According to DFT-r2SCAN, cubic perovskite BaNbO3 in Pm-3m has a volume per atom of 13.8 Å^3/atom. In the lab, BaNbO3 (Pm-3m) shows a volume of 13.18 Å³/atom (diffraction).
According to MACE-MPA-0 (machine-learned potential), ordered AlP0.25As0.75 in Amm2 has a volume per atom of 22.7 Å^3/atom.